Calculated properties

When the (103) DyK$_3$O$_6$Sc$_2$ surface in I$\bar{4}$2d is calculated with r2SCAN (remark: 4f levels left out), the semilocal electron affinity is 0.38 eV and the semilocal ionisation energy is 4.36 eV.
We ran r²SCAN+U on Gd7Cu16MgO32 in P1 and found that its formation energy is -1.80 eV/atom.
We ran PBEsol on Mo$_2$Pd in P2$_1$/m and found that its shear modulus is 87 GPa and its Young's modulus is 236 GPa.
We ran r2SCAN on FeHfTe in F$\bar{4}$3m and found that its bulk modulus is 155 GPa.
When Ca2CuGa2As3 in P-6m2 is calculated with DD-r²SCANH with spin-orbit coupling, the excess of the least direct gap over the band gap by DD-r2SCANH is 0.00 eV.
As measured, Bi2Se3 (R-3m) has a volume of 28.38 Å³/atom (diffraction). When rhombohedral Bi2Se3 in R-3m is calculated with r²SCAN+rVV10, the volume is 29.1 Å³/atom.
We ran r2SCAN on Rh$_4$Si$_4$Zr$_3$ in Immm and found that its net magnetic moment is 0.00 μB/atom.
We ran r2SCAN on HgVW in Pbcm and found that its net magnetic moment is 0.00 μB/atom.
We ran r²SCAN+rVV10 on AgBCuGaS$_4$ in Pc and found that its shear modulus is 38 GPa and its Young's modulus is 100 GPa.
We ran r2SCAN on the (001) GeScTa surface in I4/mmm and found that its surface energy is 1.01 J/m2.
We ran r2SCAN on Hf12Ta24CuC30 in C2/m (no spin) and found that its formation energy is -0.82 eV/atom.
When Bi$_3$S$_6$Sb in P2$_1$/m is calculated with r²SCAN+rVV10, the volume is 26.0 Å³/atom.
We ran r2SCAN on Ge$_5$Pd$_6$Sb in P2$_1$/m and found that its volume is 16.9 Å³/atom.
When Ti2GeO6 in Pbcn is calculated with r2SCAN, the volume is 9.8 Å³/atom.
When CaYAlO4 in I4mm is calculated with an estimate of Ce³⁺'s light (r²SCAN+U ΔSCF and a learned potential's force constants), the estimated Stokes shift of Ce³⁺ is 0.48 eV and the estimated width of each of Ce³⁺'s two emission bands at 300 K is 293 meV.
As measured, Ag2CdGeS4 (Pna21) has a band gap of 2.32 eV (UV/vis/NIR diffuse reflectance). We ran HSE06 on Ag2CdGeS4 in I-4 and found that its calculated least direct gap is 1.97 eV.
When InO$_4$V in I4$_1$/amd is calculated with r2SCAN, the net magnetic moment is 0.00 μB/atom.
We ran HSE06 on Al$_4$B$_4$MgO$_{16}$Zn$_3$ in Pm and found that its calculated least direct gap is 6.63 eV.
When Nb$_{38}$O$_{40}$W in P4 is calculated with r2SCAN, the density is 7.39 g/cm³, the energy above competing phases is 57 meV/atom, the cohesive energy is 6.81 eV/atom and the states at Fermi level is 0.32 per eV per atom.
We ran r2SCAN on AlCu$_8$GdMg$_3$Se$_{12}$Si$_3$Te$_4$ in Pm (remark: the magnetic order is undecided) and found that its net magnetic moment is 0.22 μB/atom.
We ran HSE06+D3 on ScClF2 in Pmmn and found that its volume is 17.5 Å³/atom.
When RhTl in P4/mmm is calculated with r²SCAN+rVV10, the net magnetic moment is 0.00 μB/atom.
When GaLi$_4$MgPd$_4$ in Cmmm is calculated with r2SCAN, the net magnetic moment is 0.00 μB/atom.
When ZrW2O8 (P213) is measured, the density is 5.072 g/cm³. We ran r²SCAN+rVV10 on ZrW2O8 in P21/m and found that its density is 7.10 g/cm³, its energy above competing phases is 110 meV/atom and its cohesive energy is 6.77 eV/atom.